{"compound": "Y3Cu3Sb4", "space_group": "I-43d", "method": "r2SCAN+rVV10", "formation energy [eV/atom]": -0.84}
{"compound": "Ac2SnTe(101)", "space_group": "I41/amd", "method": "r2SCAN+rVV10", "work function [eV]": 3.19}
{"compound": "Sm2BiO2", "space_group": "I4/mmm", "method": "r2SCAN+rVV10", "formation energy [eV/atom]": -2.94}
{"compound": "CuSCN", "space_group": "P63mc", "experiment": "CuSCN (Pbca): volume = 16.53 Å³/atom (diffraction)", "method": "r2SCAN", "volume [Å³/atom]": 17.0}
{"compound": "quadruple perovskite LaMn3Cr4O12", "method": "r2SCAN+U", "largest atomic moment [μB]": 3.39, "magnetisation [T]": 0.00, "lead of parallel spins over the best other order [meV per magnetic atom]": -2}
{"compound": "Al15RhTi8O40", "space_group": "Cm", "system": "(100) surface", "method": "r2SCAN", "surface energy [J/m2]": 1.05}
{"compound": "bcc Co(110)", "experiment": "Co (Fm-3m): mean surface energy = 2.282 J/m² (high temperature, near melting point)", "method": "RPBE", "surface energy [J/m2]": 1.99}
{"compound": "Cs2Li2HfSe4", "space_group": "C222", "method": "r2SCAN+rVV10", "shear modulus [GPa]": 13, "Young's modulus [GPa]": 31}